Ta5Ge3 (I4/mcm, #140), uniaxial strain ε = -1% along [110]; PET-OMat-S (machine-learned potential); E_strain: 1.565 meV per atom; σ_uniaxial (tensile > 0): -2.997 GPa
CdSnSeTe (R3m, #160); LDA; formation energy per atom: -0.13 eV per atom
MoZrN2 (R-3m, #166); GGA-PBE; formation energy per atom: -0.99 eV per atom
Sn8AuPd (C222, #21), 2 GPa; GGA-PBEsol; cell volume per atom: 23.9 Å^3/atom
Co8Si3Ge (Pm, #6), biaxially strained by +1.5% in the (001) plane, cell otherwise fixed; GGA-PBE; average nearest-neighbor distance: 2.340 Å; distance from germanium to the closest atom in its first coordination shell: 2.357 Å; first-shell Ge bond distance (max.): 2.658 Å
PbHgAuAs2 (Cm, #8), using the AuHgPbP2 cell parameters; GGA-PBEsol; average nearest-neighbor distance: 2.589 Å; average As-site bond length (first coordination sphere): 2.457 Å
NiCo2PtB4 (Pm, #6), -1% (100) biaxial strain; r²SCAN; lattice parameter along the a axis: 3.998 Å; unit cell dimension b: 3.019 Å; c: 5.593 Å; density ρ: 10.21 g cm⁻³; average nearest-neighbor distance: 1.959 Å; distance from nickel to the closest atom in its first coordination shell: 2.080 Å
lead zirconate titanate 50/50 (Pmm2, #25), +1.5% (001) biaxial strain; SevenNet-0 (machine-learned potential); cell volume per atom: 14.4 Å^3/atom
Li3Ag2CrF8 (R-3m); r²SCAN; highest spin magnetic moment among all atomic sites: 2.880 Bohr magnetons
barium metatitanate (R-3, #148); WC; cell volume per atom: 14.2 Å^3/atom; vs measured: BaTiO3 (R3m): volume 12.84 Å³/atom (diffraction)
Sn2Ge2C (Cm); GGA-PBE (remark: doubtful); N(E) within ~0.2 eV of EF: 0.101 states/eV per atom
ZrCu3Cs2F12 (R-3m, #166); PET-OMat-S (machine-learned potential); cell volume per atom: 17.7 Å^3/atom; vs measured: volume 16.79 Å³/atom (292 K, diffraction)
TiSi3C4 (P3m1, #156); PET-OMat-S (machine-learned potential); cell volume per atom: 11.2 Å^3/atom
WSeTe (P-6m2, #187); PBE+D3(BJ); lattice parameter along the a axis: 3.385 Å; c: 13.28 Å; density ρ: 9.839 g cm⁻³; average nearest-neighbor distance: 2.633 Å; distance from tungsten to the closest atom in its first coordination shell: 2.557 Å; first-shell W bond distance (max.): 2.708 Å
Ga2CS (P3m1, #156); LDA; elastic stiffness c13: 33.06 GPa; elastic stiffness c33: 178.9 GPa; elastic stiffness c44: 37.32 GPa; ν_VRH: 0.247; longitudinal sound speed in the polycrystalline material: 6.047 km s⁻¹; polycrystalline shear wave velocity: 3.504 km s⁻¹
NiPt4Mo2Si5 (Pm, #6), uniaxial strain ε = +2% along [001]; r²SCAN; first-shell Mo bond distance (max.): 3.093 Å; mean transverse normal strain: -0.668 %
VHfCa2O6 (P4/mmm, #123); PET-OMat-S (machine-learned potential); lowest optical-branch frequency at the BZ center (negative for an imaginary mode): -155.5 cm-1
Rh3O4 (Fd-3m, #227); revPBE; highest spin magnetic moment among all atomic sites: 1.696 Bohr magnetons
InScGa6N8 (R-3m, #166); SevenNet-0+D3(BJ) (machine-learned potential); formation energy per atom: -0.40 eV per atom
Pt3Se4S2 (R3), -1% biaxial strain in the (0001) plane; GGA-PBE (remark: doubtful); N(E) within ~0.2 eV of EF: 0.161 states/eV per atom
CuCdZn4O6 (R3); WC (remark: doubtful); N(E) within ~0.4 eV of EF: 0.302 states/eV per atom; degree of spin polarisation around EF: -68.61 %
NiCoTi2Si2 (P2_1/m, #11); GGA-PBE; ⟨dNN⟩ (Co site, 4-fold coordination): 2.301 Å
LuCsF4 (R-3m, #166), using the RbLuF4 cell parameters; PBE0@PBE; calculated bandgap: 10.20 eV
MgCdZnO3 (P3m1), -0.75% uniaxial strain along [1-100]; WC; calculated bandgap: 0.93 eV